Calculated properties

B-site ordered inverse spinel NFO (P4122) | HSE06 | calculated least direct gap 3.52 eV
wolframite-type magnesium tungsten oxide | r²SCAN0 | calculated least direct gap 6.16 eV | density 7.02 g/cm³ | energy above competing phases -103 meV/atom; vs measured: band gap = 4.06 eV (wolframite, monoclinic), density = 6.89 g/cm³
triclinic scandium molybdenum oxide (ScMoO4) (P-1) | PBE0 | calculated least direct gap 2.77 eV | density 4.98 g/cm³
orthorhombic cesium gallium fluoride (Cs2GaF5) (Pnma) | HSE06 | calculated least direct gap 8.19 eV
Ca3La2Ag3VF18 (Pm) | PBE0 | calculated least direct gap 4.52 eV | density 4.83 g/cm³ | energy above competing phases 67 meV/atom
YB3O6 (C2/c) | HSE06 | calculated least direct gap 7.67 eV | calculated band gap with spin-orbit coupling 7.49 eV
monoclinic SbB3O6 (C2) | HSE06 | calculated least direct gap 5.79 eV | calculated band gap with spin-orbit coupling 5.37 eV | density 3.66 g/cm³ | energy above competing phases -25 meV/atom
orthorhombic barium samarium telluride (BaSm2Te4) (Pnma) | HSE06 (remark: 4f levels left out) | calculated least direct gap 1.34 eV | calculated band gap with spin-orbit coupling 1.13 eV